Computed values

## CaBAsO5 (space group #152)
r²SCAN results
remark: doubtful
reciprocal of the direction-averaged inverse hole effective mass: 1.466 m0

## AlAg6Mg (space group #123)
r²SCAN results
lowest ω_opt(Γ) (< 0 if imaginary): 55.47 cm⁻¹

## Cu2BeI4 (space group #121)
r²SCAN results
second-order elastic constant C13: 23.69 GPa
second-order elastic constant C33: 42.47 GPa
second-order elastic constant C44: 22.05 GPa
νH: 0.272
aggregate compressional wave velocity VP: 3.014 km/s
transverse wave speed cT in a polycrystalline solid: 1.688 km/s

## Sn3Pd2Hf3 (space group #189)
HSE03 results
calculated energy gap: 0.0 eV

## Al2Cu2Co (space group #139)
AM05 results
mean density of states in a window of roughly ±0.2 eV centred on EF: 0.956 states/eV per atom
spin polarization near EF: -60.01 %
largest local spin magnetic moment μ_spin: 1.467 Bohr magnetons

## PbCN2 (lead cyanamide) (space group #194)
GGA-PBEsol results
mean atomic volume: 17 Å³/atom
experimental value: PbCN2 (Pna21): volume = 15.75 Å³/atom (diffraction)

## AlInZn4O7 (space group #194), uniaxially strained by -0.8% along [1-100]
MACE-MPA-0 (machine-learned potential) results
mean atomic volume: 12 Å³/atom

## U3O8 (triuranium octoxide) (space group #189)
GGA-PBEsol results
mean atomic volume: 15 Å³/atom
experimental value: U3O8 (C222): volume = 15.08 Å³/atom (diffraction)

## In2MgSiN4 (space group #121)
GGA-PBEsol results
bulk modulus K: 155 GPa

## Pt3ZnMgSi (space group #160)
optB86b-vdW results
remark: doubtful
mean density of states in a window of roughly ±0.2 eV centred on EF: 0.187 states/eV per atom

## Co2PdCu2 (space group C2/m)
GGA-PBEsol results
mean atomic volume: 12 Å³/atom

## Cu (space group Fm-3m), +1.5% uniaxial strain along [001]
LDA results
mean atomic volume: 11 Å³/atom
experimental value: unstrained Cu (Fm-3m): volume = 11.81 Å³/atom (diffraction)

## Au2MnSc (space group #123)
r²SCAN results
remark: not the ground state
net spin moment: 1.1 μB per atom

## AgPd3Sc2 (space group #99), ε_biax = -1% in the (001) plane
GGA-PBEsol results
mean density of states in a window of roughly ±0.2 eV centred on EF: 0.609 states/eV per atom
energy relative to the unstrained structure: 1.676 meV atom⁻¹
half-trace of the in-plane stress tensor (compression negative): -1.542 GPa

## PbLi2MgS4 (space group #121)
GGA-PBEsol results
elastic Debye temperature θD: 242.2 K

## AlTi4N4 (space group #87)
r²SCAN results
mean density of states in a window of roughly ±0.2 eV centred on EF: 0.423 states/eV per atom
Voigt–Reuss–Hill shear modulus: 133.4 GPa
Young's modulus E in the Hill approximation: 336.6 GPa
second-order elastic constant C11: 370.4 GPa
second-order elastic constant C12: 185.6 GPa
second-order elastic constant C13: 122.5 GPa

## beta-indium monoselenide, uniaxially strained by +1% along [0001]
HSE06+D3 results
mean atomic volume: 31 Å³/atom

## TaW2 (space group P63/mmc)
HSE results
mean atomic volume: 17 Å³/atom

## Ta2Ir5RuGe4 (space group I4/mmm), on the lattice of Ta2Ir5RuSi4
HISS results
remark: doubtful
mean density of states in a window of roughly ±0.4 eV centred on EF: 0.220 states/eV per atom

## Sn2Ni2Pd7Sb (space group #164), pressurized to 8 GPa
GGA-PBEsol results
mean density of states in a window of roughly ±0.4 eV centred on EF: 0.502 states/eV per atom

## B13C2 (space group R-3m)
r²SCAN results
enthalpy of formation: -0.1 eV/atom

## ordered RbAlSe1.5S0.5 (space group #1), pressurized to 2 GPa
HSE results
calculated minimum direct band gap: 4.035 eV

## SnSc2CdO6 (space group #146)
MS-B86bl results
reciprocal of the direction-averaged inverse hole effective mass: 1.740 m0

## ScBiO4 (space group Cmmm)
HSE results
enthalpy of formation: -2.0 eV/atom